With optB86b-vdW, we obtain for orthorhombic strontium hydroxide [Pnma, orthorhombic] a magnetic moment per atom of 0.0 μB per atom.
With HSE06, we obtain for monoclinic Ba$_2$ThMn$_2$As$_4$ [C2/m, monoclinic] a magnetic moment per atom of 0.0 μB per atom.
With PBEsol, we obtain for cubic Hf$_2$TcPd [Fm$\bar{3}$m, cubic] a magnetic moment per atom of 0.0 μB per atom.
Calculations on cubic CsK$_2$P [Fm$\bar{3}$m, cubic] with r²SCAN+rVV10 yield a magnetic moment per atom of 0.0 μB per atom.
With r²SCAN+rVV10, we obtain for orthorhombic cesium tin bromide [Cmc2$_1$, orthorhombic] a magnetic moment per atom of 0.0 μB per atom.
In experiments on Fe3RhN (Pm-3m), the net moment is 1.66 μB/atom (from the saturation magnetisation). With r2SCAN, we obtain for antiperovskite Fe$_3$RhN [Pm$\bar{3}$m, cubic] a magnetic moment per atom of 1.9 μB per atom.
Calculations on hexagonal Nb$_3$AsSe$_3$ [P6$_3$/m, hexagonal] with r²SCAN+rVV10 yield a magnetic moment per atom of 0.0 μB per atom.
With r2SCAN, we obtain for monoclinic TaPt$_6$Sb [P2$_1$/m, monoclinic] a magnetic moment per atom of 0.0 μB per atom.